Calculations on SrLiAs [P63/mmc] with DFT-LDA yield a shear modulus (Hill average) of 38.23 GPa, a Young's modulus (Hill average) of 90.27 GPa, an elastic constant C11 of 108.2 GPa, an elastic constant C12 of 20.34 GPa and an elastic constant C13 of 26.23 GPa. Calculations on SrYAgSe3 [Cmcm, no. 63] ((100)-plane biaxial strain: +1.5%, cell clamped out of plane) with hybrid DFT (HSE06) yield a calculated smallest direct gap of 2.447 eV. Calculations on Ta3WC4 [Pm-3m, no. 221] with DFT (r2SCAN) yield a density of states within about 0.2 eV of the Fermi level of 0.343 states/eV per atom. Calculations on InGa3AsPSb2 [I2_12_12_1, no. 24] with DFT (PBEsol) yield a volume of 26.2 Å³ per atom. Calculations on PuNTe [P4/nmm] (+3% biaxial strain in the (001) plane, other dimensions held) with DFT (PBEsol) yield a density of states within about 0.2 eV of the Fermi level of 1.775 states/eV per atom, a spin polarisation near the Fermi level of 71.64 %, a largest spin moment on one atom of 4.013 μB, an energy relative to the unstrained cell of 25.30 meV/atom and a mean in-plane stress, positive in tension of 7.007 GPa. With OFR2, we obtain for Al3In4N4P3 [Imm2, no. 44] (remark: doubtful: it includes the strain energy of another functional's geometry) a formation energy of -0.37 eV per atom. With MACE-MPA-0 (machine-learned potential), we obtain for Ir3Rh3Al2 [Pmmm] a formation energy of -0.40 eV per atom. With PBEsol+DMFT, we obtain for Nb4VC4 [I4/m] a calculated band gap of 0.00 eV. Calculations on Ca2AuP [Cmcm, no. 63] with PET-MAD-S 1.6 (machine-learned potential) yield a formation energy of -1.00 eV per atom. With r2SCAN+D3(BJ), we obtain for C16H6Cl2N4 [P2_1/c, no. 14] (at 2 gigapascals) (remark: without LO-TO splitting) a highest zone-center phonon of 3219 cm⁻¹. Calculations on C2Cl2FNS [P2_12_12_1, no. 19] (biaxially strained by +3.6% in the (001) plane) with PET-MAD-S 1.6+D3(BJ) (machine-learned potential) yield a volume of 20.7 Å³ per atom. In experiments on unstrained C2Cl2FNS (P212121), the volume is 20.56 Å³/atom (193 K, diffraction). With hybrid DFT (HSE06), we obtain for Ga3B3As4Sb2 [P3m1, no. 156] (constrained to the Al3B3As4Sb2 lattice) (remark: doubtful) a calculated smallest direct gap of 0.584 eV. Calculations on Co4IrPtNi2Al8 [Fmm2, no. 42] with MACE-MPA-0 (machine-learned potential) yield a bulk modulus of 192 GPa. Calculations on CrSBr [Pmmn] (on the lattice of CrSCl) with rev-vdW-DF2 yield a mean distance to the nearest neighbour of 2.389 Å and a mean distance from the Br site to its 2 nearest neighbours of 2.466 Å. With TPSS, we obtain for WMnFeGa [P-43m, no. 215] (remark: doubtful: it includes the strain energy of another functional's geometry) a formation energy of -0.11 eV per atom. With DFT (r2SCAN), we obtain for Rh (+1.2% [111] uniaxial strain) a density of states within about 0.2 eV of the Fermi level of 1.282 states/eV per atom, a mean Fermi velocity of 6.218 10⁵ m/s, an energy relative to the unstrained cell of 3.067 meV/atom and a uniaxial stress, positive in tension of 5.749 GPa. Calculations on ordered Ba0.5Sr0.5Cd [R3m, no. 160] with DFT (PBEsol) yield a formation energy of -0.23 eV per atom. Calculations on Ti2Co3Ir [R-3m, no. 166] with PET-OMat-S (machine-learned potential) yield a volume of 13.2 Å³ per atom. With DFT (PBEsol), we obtain for Ca6In2O [Fm-3m, no. 225] a density of states within about 0.2 eV of the Fermi level of 1.068 states/eV per atom, an elastic constant C11 of 31.75 GPa, an elastic constant C12 of 40.28 GPa and an elastic constant C44 of 34.02 GPa. Calculations on Ru6In5P [Immm] with SG4 (remark: doubtful: it includes the strain energy of another functional's geometry) yield a formation energy of -0.01 eV per atom. Calculations on RbO4Cl [P42/nmc] with MACE-MPA-0 (machine-learned potential) yield a formation energy of -0.83 eV per atom. In experiments on RbO4Cl (Pnma), the formation enthalpy is -437.2 kJ/mol (298.15 K, evaluated thermochemical table). Calculations on SrO [P6_3/mmc, no. 194] (biaxially strained by +2% in the (11-20) plane) with WC yield an electron effective mass of 0.33 electron masses. Measurements on unstrained SrO (Fm-3m) find an electron mass of 0.77 m_e (polaron, Hall mobility). With DFT (r2SCAN), we obtain for PuSi [Pm-3m, no. 221] a volume of 20.8 Å³ per atom. Measurements on PuSi (Pnma) find a volume of 21.85 Å³/atom (diffraction). With hybrid DFT (HSE06), we obtain for Zr2Ir2SnAl [P-6m2, no. 187] (remark: doubtful: it includes the strain energy of another functional's geometry) a formation energy of -0.84 eV per atom.